Computed values

Task: estimate the hybrid DFT (HSE06) result for Ag1 Ga1 N1 Sr1 (P4/nmm).
Answer: computed band gap 0.00 eV

Q: What does DFT (LDA) give for TiSn3Se8 (P2/m) (+2.4% uniaxial strain along [100])?
A: The density of states within about 0.4 eV of the Fermi level is 0.307 states/eV per atom.

Q: What does DFT (r2SCAN) give for La4 N3 (I4/mmm)?
A: The density of states within about 0.2 eV of the Fermi level is 0.381 states/eV per atom.

Q: What does SevenNet-0 (machine-learned potential) give for Fe2 In1 Ni2 (R-3m)?
A: The energy of formation is -0.01 eV per atom.

Task: estimate the DFT (r2SCAN) result for Ba2 Br2 Hg1 O2 (C2/m) (-1.2% uniaxial strain parallel to [001]).
Answer: volume 26.5 Å³ per atom

Task: estimate the DFT-PBEsol result for Al4 Ru5 W1 (P4/mmm).
Answer: bulk modulus 235 GPa

Task: estimate the DFT (r2SCAN) result for rhombohedral LaAlO3 (R-3c).
Answer: volume 10.9 Å³ per atom
Experimentally, it has a volume of 10.85 Å³/atom (diffraction).

Q: What does HISS give for CaLaIn4 (Imm2)?
A: The density of states within about 0.2 eV of the Fermi level is 0.427 states/eV per atom.

Task: estimate the PBEsol+D3 result for Ge2 P3 Sb1 Zn2 (C2) (remark: doubtful: it includes the strain energy of another functional's geometry).
Answer: energy of formation -0.06 eV per atom

Q: What does hybrid DFT (HSE06) give for Ge1 Pb2 S1 Se2 (I4mm) (lattice fixed to that of Pb2SnSSe2)?
A: The computed band gap is 1.23 eV.

Task: estimate the hybrid DFT (HSE06) result for H2 N1 Na1 (Pmmn).
Answer: computed band gap 3.47 eV

Q: What does DFT (r2SCAN) give for Ga4Al2PSb5 (P3m1)?
A: The volume is 27.4 Å³ per atom.

Task: estimate the SCAN result for Al1 B2 Ga2 N5 (Imm2).
Answer: computed band gap 3.41 eV

Task: estimate the PET-OMat-S (machine-learned potential) result for Cs1 Li1 Se1 (P4/nmm).
Answer: lowest optical phonon at the zone centre (negative if imaginary) 52.95 cm⁻¹, mean lattice thermal conductivity at 300 K 0.953 W/(m K), lattice thermal conductivity across the c axis at 300 K 1.187 W/(m K), lattice thermal conductivity along the c axis at 300 K 0.484 W/(m K) and mean lattice thermal conductivity at 300 K with a single isotope of each element 0.958 W/(m K)

Q: What does DFT-PBEsol give for BeCd3Se4 (P-43m)?
A: The highest zone-centre vibration of the computed cell is 434.1 cm⁻¹ and the energy of mixing from BeSe and CdSe in the F-43m structure is 36.78 meV/atom.

Task: estimate the DFT (r2SCAN) result for BaIn2TeSe3 (C2) (-1% biaxial strain in the (100) plane) (remark: without LO-TO splitting).
Answer: top optical phonon 231 cm⁻¹

Q: What does PBEsol+SOC give for Br1 I1 Sr1 (P4/nmm)?
A: The computed band gap is 3.29 eV.
Experimentally, Br1 I1 Sr1 (Pnma) has an optical gap of 5.7 eV (78 K).

Task: estimate the HISS+SOC result for PdSnTe (F-43m).
Answer: volume 24.5 Å³ per atom

Task: estimate the DFT (r2SCAN) result for CdHg3STe3 (Amm2) (-0.8% biaxial strain in the (001) plane).
Answer: energy relative to the unstrained cell 0.508 meV/atom and mean in-plane stress, positive in tension -0.312 GPa

Q: What does MACE-MPA-0 (machine-learned potential) give for Cd1 Mg4 O5 (I-4m2)?
A: The volume is 13.0 Å³ per atom.

Task: estimate the hybrid DFT (HSE06) result for O6 Ru2 Sr1 (P-31m) (+1.6% equibiaxial strain in (10-10)).
Answer: volume 13.8 Å³ per atom

Q: What does hybrid DFT (HSE06) give for Mo1 N1 (P6_3/mmc)?
A: The volume is 9.8 Å³ per atom.
Measurements on Mo1 N1 (P63mc) find a volume of 10.01 Å³/atom (diffraction).

Q: What does DFT (r2SCAN) give for H6 Os1 Th1 (R-3m)?
A: The static permittivity is 47.3.

Q: What does PET-MAD-S 1.6 (machine-learned potential) give for O12 W1 Y6 (R-3) (-1.5% equibiaxial strain in (11-20))?
A: The volume is 13.3 Å³ per atom.
In experiments on unstrained O12 W1 Y6 (R-3), the volume is 13.45 Å³/atom (diffraction).